- HfS2, sheet, +4% uniaxial strain along a shortest lattice vector: HSE calculated lowest direct band-gap energy E_dir 2.249 eV
- N3 Sc2 Y1 [P-3m1], at p = 6 GPa: SCAN calculated lowest direct band-gap energy E_dir 1.069 eV
- HfPtS4 [P2/m]: HSE06@PBE calculated lowest direct band-gap energy E_dir 1.701 eV
- Ge2 S2 Se1 Sn2 Te1 [Pm], +1.6% [001] uniaxial strain: GW (G0W0 from PBE) calculated lowest direct band-gap energy E_dir 0.874 eV
- sulphur [P3121]: B3PW91 calculated lowest direct band-gap energy E_dir 3.673 eV
- Al1 Ge2 O6 Ta1 [Fm-3m], at p = 4 GPa: GGA-PBE calculated lowest direct band-gap energy E_dir 2.039 eV
- Al4 Ga1 In1 N6 [P3m1]: LDA calculated lowest direct band-gap energy E_dir 1.534 eV
- Ge3SSeTe [Cm], +4.5% shear strain between [010] and [001]: PBE0@PBE calculated lowest direct band-gap energy E_dir 1.398 eV
- Ga1 In1 N2 [P-4m2]: HSE calculated lowest direct band-gap energy E_dir 1.235 eV [experimental value: In0.5Ga0.5N (alloy, wurtzite, P63mc): band gap = 1.75 eV (film, 295 K, optical absorption)]
- Al2 O6 Sn1 Sr1 [R32]: HSE calculated lowest direct band-gap energy E_dir 2.154 eV
- fluorite cadmium(II) fluoride [Fm-3m], at p = 12 GPa: GW (G0W0 from PBE) calculated lowest direct band-gap energy E_dir 6.479 eV [experimental value: CdF2 (Fm-3m) at ambient pressure: smallest direct gap = 8.4 eV]
- cuprite (dicopper oxide), +2.4% isotropic strain within the (001) plane: GGA-PBEsol calculated lowest direct band-gap energy E_dir 0.412 eV [experimental value: unstrained Cu2O (Pn-3m): band gap = 2.0 eV (0 K)]